DFT results

When tetragonal NaCsTe (P4/nmm) is calculated with r2SCAN+rVV10, the ρ_calc is 3.97 g/cc, the energy relative to competing phases is -51 meV atom⁻¹ and the E_coh is 2.71 eV/atom.

When orthorhombic Ag2BaTe2 (Pnma) is calculated with r2SCAN+rVV10, the bulk elastic modulus is 46 GPa.

When monoclinic Fe2CoF6 (C2/m) is calculated with r2SCAN+U, the ΔE_f is -2.4 eV/atom.

When rhombohedral InHg3Cs2 (R-3m) is calculated with DFT (r2SCAN), the magnetic moment per atom is 0.0 Bohr magnetons per atom.

We ran DFT (r2SCAN) on triclinic AgP4I (P-1) and found that its volume is 24 Å³/atom.

When hexagonal ordered Ga0.5Al0.5Te (P-6m2) is calculated with r2SCAN+D4, the magnetic moment per atom is 0.0 Bohr magnetons per atom.

When monoclinic RuCoSr2O6 (C2/m) is calculated with DFT (r2SCAN), the largest local moment is 2.83 Bohr magnetons and the magnetic polarization J is 0.00 T.

Experimentally, Sn2Cs2O3 (Pnma) has a volume of 26.63 Å³/atom (diffraction). We ran DFT-PBE on cubic Sn2Cs2O3 (I213) and found that its volume is 27 Å³/atom.